Computed values

r²SCAN gives GdCu3O3 (space group P63/mmc) a volume of 14 Å³/atom.

r²SCAN predicts that Hf3Fe3GaGe2 (space group P-62m) has a volume of 16 Å³/atom.

r2SCAN+rVV10 gives orthorhombic SnZrS$_4$ (space group Pmn2$_1$) a volume of 24 Å³/atom.

r2SCAN+rVV10 predicts that orthorhombic HfCu$_2$S$_3$ (space group Pnma) (treated as non-magnetic) has a volume of 18 Å³/atom.

r2SCAN+rVV10 predicts that monoclinic InSc$_3$Se$_6$ (space group C2/m) has a volume of 25 Å³/atom.

r²SCAN predicts that tetragonal Fe$_2$YGe$_2$ (space group I4/mmm) (treated as non-magnetic) has a volume of 16 Å³/atom.

r²SCAN predicts that hexagonal MoGaO$_2$ (space group P$\bar{6}$m2) has a volume of 15 Å³/atom.

r²SCAN gives tetragonal RuIn$_2$O$_6$ (space group P4$_2$/mnm) a volume of 12 Å³/atom.

r²SCAN gives tetragonal CoCrSmSi$_2$ (space group P4/nmm) a volume of 16 Å³/atom.

r2SCAN+rVV10 gives CaC2-II (space group C2/c) a volume of 16 Å³/atom. In experiments on CaC2 (P-1), the volume is 16.32 Å³/atom (diffraction).

r²SCAN gives rhombohedral Be$_3$La$_7$B$_{39}$ (space group R3) a volume of 11 Å³/atom.

r²SCAN gives Cu2VO5 (space group P-1) (no spin) a volume of 12 Å³/atom.